First-principles data

Experiment gives ZnO (P63mc) a shear modulus of 45.6 GPa (ceramic, pore-free). Experiment gives ZnO (hexagonal, P63mc) a Young's modulus of 122 GPa (293 K, polycrystal average from single-crystal data). Within PBE, B3 ZnO is found to have a shear modulus (Hill average) of 40.97 GPa, a Young's modulus (Hill average) of 111.2 GPa, an elastic constant C11 of 156.4 GPa, an elastic constant C12 of 115.4 GPa and an elastic constant C44 of 64.92 GPa.
ZrPtGe<sub>2</sub> (space group Pmn2<sub>1</sub>) was studied in PBEsol, where its lattice constant a equals 4.074 Å, its lattice constant b equals 6.153 Å, its lattice constant c equals 5.540 Å, its density equals 10.32 g/cm³, its mean distance to the nearest neighbour equals 2.585 Å and its shortest distance between two atoms equals 2.528 Å.
Experimentally, TiO2 (P42/mnm) has an ionisation energy of 8.2 eV ((110) face). Within PBEsol, a (110)-oriented surface of TiO<sub>2</sub>(B) (film 7.1 angstroms in thickness) is found to have an ionization potential of 7.37 eV.
Within PBEsol, ordered Sc<sub>0.5</sub>In<sub>0.5</sub>N (space group R-3m) is found to have a volume of 11.8 Å³ per atom.
Within PBEsol, the Rb<sub>3</sub>BrI<sub>2</sub>(110) surface (space group P4/mmm) (film 6.0 angstroms in thickness) is found to have an ionization potential of 5.14 eV.
A sheet of InGaS2 (space group R3m) (4 layers) was studied in LDA (remark: doubtful), where its electron affinity equals 4.16 eV.
When LaSO (Cmce) is measured, the optical gap is 2.56 eV (the onset of absorption within the sulphur pairs, at an unstated temperature, by diffuse reflectance, on a powder). Within rSCAN, the (110) surface of LaSO (space group Cmce) (13.4 Å film) is found to have a calculated band gap of 2.07 eV.
The (11-20) surface of InGaP2 (space group P3m1) (6.0 Å film) was studied in PET-MAD-S 1.6+D3(BJ) (machine-learned potential), where its surface energy equals 0.85 J/m².
Experiment gives Co (Fm-3m) a mean surface energy of 2.282 J/m² (high temperature, near melting point). The (110) surface of Co (space group Fm-3m) (12.4 Å film) was studied in MEAM (force field), where its surface energy equals 2.09 J/m².
Within SevenNet-0 (machine-learned potential), the hexagonal TiB<sub>2</sub>(11-20) surface (film 10.6 angstroms in thickness) is found to have a surface energy of 3.30 J/m².
Within PBEsol, the ordered MgS<sub>0.5</sub>Te<sub>0.5</sub>(11-20) surface (space group P3m1) (film 6.4 angstroms in thickness) is found to have a mean distance to the nearest neighbour of 2.520 Å, a distance between the film's outermost nuclei of 5.048 Å and a shortest distance between two atoms of 2.357 Å.
Ti<sub>7</sub>Nb<sub>3</sub>Si<sub>6</sub> (space group P-62m) was studied in PBEsol, where its formation energy equals -0.78 eV per atom.